[LDA] PtPdSi2 (Pmn21), zinc-on-silicon substitution (Zn_Si) (site 1 of 2), 1-in-16 replacement: unit-cell parameter a = 3.508 Å, length of lattice vector b = 5.539 Å, lattice constant c = 5.983 Å, ⟨d⟩ from the doped site to its 8 NNs = 2.618 Å, atomic volume change ΔΩ/Ω0 = -0.173 %
[HSE06] InGa5P5Sb (P3m1), neutral P-on-Ga antisite (site 4 of 5), 36-atom cell: total magnetization of the cell = 0.004 Bohr magnetons, largest atomic spin magnetic moment = 0.001 Bohr magnetons
[PBEsol] CdZn2S3 (P3m1), neutral vacancy on the sulfur sublattice (V_S) (site 6 of 6), vs. pure elements, 36 atoms/cell (remark: doubtful: it includes the strain energy of another functional's geometry): formation energy E_f = 3.47 eV
[LAK] Al6PAs4Sb (P3m1): computed largest Eg near the Fermi energy = 1.050 eV, computed energy gap between occupied and unoccupied states = 1.050 eV
[PBE0] Ag2AlGaTe4 (I-4): computed energy gap = 2.15 eV
[PBEsol] GeSiO4 (P321) (remark: doubtful): harmonic average of the effective mass of holes over crystal directions = 2.122 mₑ
[r2SCAN+rVV10] LuYAl2O6 (Imm2), neutral antisite lutetium on the aluminum sublattice (Lu_Al), vs. pure elements, 40 atoms/cell (remark: doubtful: it includes the strain energy of another functional's geometry): formation energy E_f = 0.72 eV
[PBE] MnCuInAl (P4mm), (110) surface, t_film = 8.4 Å: density of states N(E) averaged over approximately EF ± 0.2 eV = 0.519 states/eV per atom, largest atomic spin magnetic moment = 3.367 Bohr magnetons
[r2SCAN] B6N5P (R3), neutral B vacancy (site 4 of 4), 48-atom cell: average outward relaxation of the first-neighbor shell around the defect = 0.294 Å, largest host-atom relaxation distance = 0.318 Å
[PBEsol] orthorhombic perovskite KNbO3, neutral vacancy on the niobium sublattice (V_Nb), supercell of 30 atoms (remark: doubtful: it relaxed to a cell whose proportions differ from the given one's by over 8%): total magnetization of the cell = 1 Bohr magnetons, largest atomic spin magnetic moment = 0.301 Bohr magnetons
[r2SCAN+rVV10] PtTe (R-3m), antimony-on-tellurium substitution (Sb_Te), with 25% antimony: density of states N(E) averaged over approximately EF ± 0.4 eV = 0.462 states/eV per atom
[PBE] NbWMo (Fmm2), (010) surface, t_film = 11.4 Å: average nearest-neighbor distance ⟨dNN⟩ = 2.731 Å, distance between the top and bottom atomic planes of the slab = 9.164 Å, minimum interatomic distance = 2.695 Å
[PBEsol] Mo2CoNi (Pmmm): density of states N(E) averaged over approximately EF ± 0.2 eV = 0.842 states/eV per atom, average electron speed at the Fermi level = 3.495 10⁵ m/s
[PET-OMat-S (machine-learned potential)] TiSnSe4 (Imma): ΔHf = -0.68 eV atom⁻¹
[MACE-MPA-0 (machine-learned potential)] PbSnSeTe (R3m), (11-20) surface, t_film = 4.5 Å: surface formation energy = 0.14 J/m2
[SevenNet-l3i5 (machine-learned potential)] CuCo4AlSe8 (F-43m): Hill-averaged shear modulus GH = 26.90 GPa, Hill Young's modulus EH = 72.91 GPa, c11 = 111.7 GPa, c12 = 69.99 GPa, c44 = 31.90 GPa
[r2SCAN] C (Fd-3m), (111) surface, 16.5 Å film, hydrogen-capped: surface energy referenced to the bulk and molecular H2 = -0.953 J/m2
[LDA] PdS2 (Pbca): unit-cell parameter a = 5.471 Å, length of lattice vector b = 5.531 Å, lattice constant c = 6.943 Å, crystallographic density Dx = 5.391 g/cc, average nearest-neighbor distance ⟨dNN⟩ = 2.155 Å, minimum interatomic distance = 2.077 Å [expt.: a = 5.46, b = 5.541, c = 7.531 Å (powder, on the paper's own axes), density 4.75 g/cm³]
[PBE] BaPt2S3 (P41212), neutral interstitial lithium atom (Li_i), supercell of 24 atoms: computed largest Eg near the Fermi energy = 1.009 eV, computed energy gap between occupied and unoccupied states = 0.000 eV
[PBEsol] B1 ScN, neutral vacancy on the nitrogen sublattice (V_N), 54-atom simulation cell, Sc-rich chemical potentials (remark: doubtful: it includes the strain energy of another functional's geometry): formation energy E_f = -0.85 eV
[PBE+D3(BJ)] 3R-WS2, ultrathin sheet, 4 monolayers (remark: doubtful): ionization potential (IP) = 4.93 eV [expt.: WS2 (R3m): ionisation energy 5.74 eV (film, 1 layer)]
[r2SCAN] manganite (HMnO2), neutral vacancy on the oxygen sublattice (V_O) (4-fold site), supercell of 32 atoms: largest host-atom relaxation distance = 0.478 Å
[optB88-vdW] MgScB4 (Immm): density of states N(E) averaged over approximately EF ± 0.4 eV = 0.193 states/eV per atom
[r2SCAN] hexagonal perovskite RbNiCl3, neutral vacancy on the chlorine sublattice (V_Cl), supercell of 30 atoms: average outward relaxation of the first-neighbor shell around the defect = 0.056 Å, largest host-atom relaxation distance = 0.152 Å